{"formula": "Sc5AlN6", "sg": "P31m", "xc": "PET-OMAD-S (machine-learned potential)", "ΔHf [eV per atom]": -1.83}
{"formula": "GeSi3", "sg": "C2/m", "case": "at 4 GPa", "expt.": "Si0.75Ge0.25 (diamond-type random alloy, Fd-3m): highest zone-centre phonon = 502 cm⁻¹ (film, 300 K, Raman scattering)", "xc": "Tersoff (force field)", "remark": "without LO-TO splitting", "highest phonon wavenumber at q = 0 (without LO–TO splitting) [cm^-1]": 559}
{"formula": "BaAlGeH", "sg": "P3m1", "case": "-0.75% uniaxial strain parallel to [0001]", "xc": "DFT-PBEsol", "remark": "doubtful", "relative permittivity εr (electronic contribution, averaged over directions)": 15.53, "directionally averaged long-wavelength refractive index": 3.941}
{"formula": "YSc2InN4", "sg": "P1", "xc": "DFT-PBEsol", "directional harmonic mean hole mass ⟨1/mh*⟩⁻¹ [m₀]": 0.380}
{"formula": "In3GaAs2Sb2", "sg": "Cm", "case": "+2.4% biaxial strain in the (010) plane", "xc": "DFT (LDA)", "strain energy Es [meV atom⁻¹]": 11.08, "half-trace of the in-plane stress tensor (compression negative) [GPa]": 2.485}
{"formula": "Ga2TeSe", "sg": "R3m", "case": "-0.5% biaxial strain parallel to (0001)", "xc": "PBE+D3(BJ)", "lowest zone-center optical phonon frequency (negative if imaginary) [cm^-1]": 49.30}
{"formula": "GeSi2Sb4", "sg": "P21/m", "xc": "PET-OMat-S (machine-learned potential)", "cell volume per atom [Å³/atom]": 33.2}
{"formula": "MnFePdNi5", "sg": "Amm2", "xc": "PET-OMat-S (machine-learned potential)", "remark": "without LO-TO splitting", "highest phonon wavenumber at q = 0 (without LO–TO splitting) [cm^-1]": 276}
{"formula": "MnPtTe2", "sg": "Imm2", "case": "under biaxial strain of +3.6% in the (001) plane, other dimensions fixed", "xc": "DFT-PBE", "mean density of states in a window of roughly ±0.2 eV centred on EF [states/eV per atom]": 0.626, "spin polarization ratio near the Fermi energy [%]": -14.77, "maximum site-projected spin moment [μ_B]": 4.077}
{"formula": "L12 NbIr3", "xc": "PET-OMat-S (machine-learned potential)", "arithmetic mean of the Voigt and Reuss shear moduli [GPa]": 191.0, "E_Hill [GPa]": 469.9, "C11 [GPa]": 475.1, "C12 [GPa]": 197.9, "C44 [GPa]": 236.7, "VRH Poisson's ratio": 0.230}
{"formula": "TiNbAlC", "sg": "P-6m2", "case": "P-6m2-ordered, unlike-pair fraction 0%", "xc": "optB88-vdW", "cell volume per atom [Å³/atom]": 14.4}
{"formula": "Tl2LiBiCl6", "sg": "P4/mmm", "xc": "HSE06@PBE", "calculated E_gap [eV]": 2.17}
{"formula": "CeYCo6B4", "sg": "P6/mmm", "xc": "MACE-MPA-0 (machine-learned potential)", "ΔHf [eV per atom]": -0.48}
{"formula": "Hf3ZrSi4S4", "sg": "I4mm", "case": "under biaxial strain of +1.6% in the (100) plane, other dimensions fixed", "xc": "DFT-PBE", "half-trace of the in-plane stress tensor (compression negative) [GPa]": 4.368}
{"formula": "Al2InGa3N3P3", "sg": "P31m", "xc": "MACE-MPA-0 (machine-learned potential)", "cell volume per atom [Å³/atom]": 16.0}
{"formula": "Zr2NCl", "sg": "P-6m2", "xc": "PET-OMat-S (machine-learned potential)", "arithmetic mean of the Voigt and Reuss shear moduli [GPa]": 80.29, "E_Hill [GPa]": 195.2, "C11 [GPa]": 255.7, "C12 [GPa]": 90.55, "C13 [GPa]": 29.78, "C33 [GPa]": 229.1}
{"formula": "Y5Ni2Bi", "sg": "I4/mcm", "case": "-2.4% biaxial strain parallel to (001)", "xc": "DFT-PBEsol", "remark": "doubtful: the average over energy may be far from the value at the Fermi level itself, and can even change the other way", "mean density of states in a window of roughly ±0.4 eV centred on EF [states/eV per atom]": 1.025}
{"formula": "In3Al2GaP3As3", "sg": "Cm", "xc": "GLLB-SC", "directional harmonic mean hole mass ⟨1/mh*⟩⁻¹ [m₀]": 0.220}
{"formula": "InGaSb2", "sg": "P3m1", "case": "-1% uniaxial strain parallel to [11-20]", "xc": "DFT-PBEsol", "strain energy Es [meV atom⁻¹]": 0.644, "uniaxial stress σ (positive in tension) [GPa]": -0.622}
{"formula": "Cd4MgZnSe2Te4", "sg": "P3m1", "xc": "PET-OMAD-S (machine-learned potential)", "cell volume per atom [Å³/atom]": 30.8}
{"formula": "SnZrO3", "sg": "Pm-3m", "case": "in the PbZrO3 lattice", "xc": "DFT (LDA)", "electron band mass [m₀]": 0.24}
{"formula": "MnSe", "sg": "I-4m2", "case": "-1% biaxial strain parallel to (110)", "expt.": "unstrained MnSe (Fm-3m): density = 5.45 g/cm³", "xc": "DFT (LDA)", "unit-cell edge length a [Å]": 3.986, "c lattice constant [Å]": 5.384, "calculated density [g/cm³]": 5.202, "mean nearest-neighbour (NN) spacing [Å]": 2.405, "min. Se–1NN distance [Å]": 2.405, "maximum first-shell Se–neighbour separation r_max [Å]": 2.405}
{"formula": "Cd2Zn6S6TeSe", "sg": "Pm", "case": "under biaxial strain of +3% in the (100) plane, other dimensions fixed", "xc": "DFT-PBEsol", "remark": "doubtful", "strain energy Es [meV atom⁻¹]": 17.10}
{"formula": "InGa2Al3As6", "sg": "Pm", "xc": "DFT (LDA)", "directional harmonic mean hole mass ⟨1/mh*⟩⁻¹ [m₀]": 0.141}
{"formula": "Ba2PVO6", "sg": "P4/mmm", "xc": "PET-OMat-S (machine-learned potential)", "arithmetic mean of the Voigt and Reuss shear moduli [GPa]": 79.26, "E_Hill [GPa]": 194.9, "C11 [GPa]": 222.9, "C12 [GPa]": 88.30, "C13 [GPa]": 79.00, "C33 [GPa]": 159.4}
{"formula": "InGa2P3", "sg": "C222", "xc": "PBE+D3", "calculated Eg^dir [eV]": 1.179}
{"formula": "NaK3H4", "sg": "Pmmm", "xc": "DFT (LDA)", "remark": "without LO-TO splitting", "highest phonon wavenumber at q = 0 (without LO–TO splitting) [cm^-1]": 848}
{"formula": "LiMg", "sg": "P4/mmm", "xc": "WC", "mean density of states in a window of roughly ±0.2 eV centred on EF [states/eV per atom]": 0.412, "Fermi velocity averaged over the Fermi surface [10⁵ m/s]": 9.117}
{"formula": "Ta2NbVC3", "sg": "R3m", "case": "at 5 GPa", "xc": "DFT-PBEsol", "ΔV/V0 [%]": -1.764}
{"formula": "Ca2Mg2OF6", "sg": "Pmmn", "xc": "DFT (r2SCAN)", "remark": "doubtful: it includes the strain energy of another functional's geometry", "ΔHf [eV per atom]": -3.80}
{"formula": "GaSe", "sg": "P63/mmc", "case": "started as NiAs type", "expt.": "GaSe (hexagonal, P63/mmc): density = 5.03 g/cm³", "xc": "PBE+D3(BJ)", "calculated density [g/cm³]": 5.995, "mean nearest-neighbour (NN) spacing [Å]": 2.745, "unit-cell edge length a [Å]": 3.769, "c lattice constant [Å]": 6.698, "minimum nearest-neighbour distance for Ga [Å]": 2.745}
{"formula": "NbW5", "sg": "Cmmm", "case": "at 6 GPa", "xc": "DFT-PBEsol", "maximum first-shell W–neighbour separation r_max [Å]": 3.192, "ΔV/V0 [%]": -1.942}